| crystal | space group | functional | bulk modulus [GPa] | experiment |
|---|---|---|---|---|
| delta-AlO(OH) | Pmn2_1 | LAK, Reuss's bound, as under hydrostatic pressure | 150 | bulk modulus 152 GPa (powder, static compression) |
| CuSe3Br | Pmna | LDA, Reuss's bound, as under hydrostatic pressure | 19 | - |